DFT results

[r²SCAN+rVV10] Br6 Li1 Tl3 [No. 225]: density = 6.00 g/cm³, energy above competing phases = 44 meV/atom, cohesive energy = 2.68 eV/atom
[r2SCAN] Mo1 Re2 V1 [No. 225], NSP calculation: calculated band gap = 0.0 eV
[PBE] As1 Ba1 H1 Zn1 [No. 129]: net moment = 0.0 μB per atom
[PBE] Ta2OsB2 [Cmmm]: net moment = 0.0 μB per atom
[r2SCAN] Cd1 O6 Sr2 W1 [No. 14]: density = 6.90 g/cm³, energy above competing phases = -14 meV/atom, cohesive energy = 5.60 eV/atom
[r²SCAN+U] KCo2F6 [F-43m]: largest atomic moment = 3.11 μB, magnetisation = 0.09 T, lead of parallel spins over the best other order = -111 meV per magnetic atom
[r2SCAN] calcium carbonate-IIIb [No. 2]: energy of formation = -2.4 eV per atom [observed: CaCO3 (R-3c): formation enthalpy -2.5032 eV/atom (298 K)]
[r²SCAN+U] A-site-ordered perovskite TbCu3Fe4O12: volume = 10 Å³ per atom [observed: volume 10.00 Å³/atom (100 K, diffraction)]
[r²SCAN+rVV10] Au3 Bi2 Cs2 K1 [No. 166]: density = 7.91 g/cm³, cohesive energy = 2.81 eV/atom
[r²SCAN+U] Cl3 Co1 O6 [No. 2] (remark: the magnetic order is undecided): net moment = 0.1 μB per atom
[PBE] B2 Pr1 Ru3 [No. 191]: volume = 14 Å³ per atom [observed: volume 13.32 Å³/atom (diffraction)]
[r2SCAN] LiLuTeSe [R3m]: density = 6.46 g/cm³, cohesive energy = 4.34 eV/atom
[PBE] lithium dititanate (Li2Ti2O5) [No. 37]: net moment = 0.0 μB per atom
[r2SCAN] infinite-layer CaCuO2: density = 4.84 g/cm³, energy above competing phases = 7 meV/atom, cohesive energy = 4.92 eV/atom
[r²SCAN+rVV10] SrTa2O6 [Pnma]: energy of formation = -3.3 eV per atom
[r²SCAN+U] Fe5F14 [P-1]: largest atomic moment = 4.05 μB, magnetisation = 0.20 T, lead of parallel spins over the best other order = -91 meV per magnetic atom
[r2SCAN] Cs2CuB2O5 [Cc]: volume = 16 Å³ per atom
[HSE06] Ag1 F3 Mg1 [No. 167]: calculated band gap = 4.3 eV
[r2SCAN] Hf1 Mn3 Rh4 [No. 229]: density = 10.58 g/cm³, energy above competing phases = -32 meV/atom, cohesive energy = 5.38 eV/atom, states at Fermi level = 0.49 per eV per atom
[PBE] Cs2 Si1 Te3 [No. 12]: volume = 50 Å³ per atom
[r²SCAN+U] Fe1 K1 O8 Ti3 [No. 8]: largest atomic moment = 3.96 μB, magnetisation = 0.00 T, lead of parallel spins over the best other order = -2 meV per magnetic atom
[r2SCAN] Ir1 Lu5 Sb3 [No. 193] (remark: the magnetic order is undecided): largest atomic moment = 0.16 μB, magnetisation = 0.00 T, size of the spin polarisation at Fermi level = 0.0 %, lead of parallel spins over the best other order = -2 meV per magnetic atom
[r2SCAN] ScIn [P4/mmm]: bulk modulus = 72 GPa
[HSE06] K2PdI6 [I4/m]: calculated band gap = 0.8 eV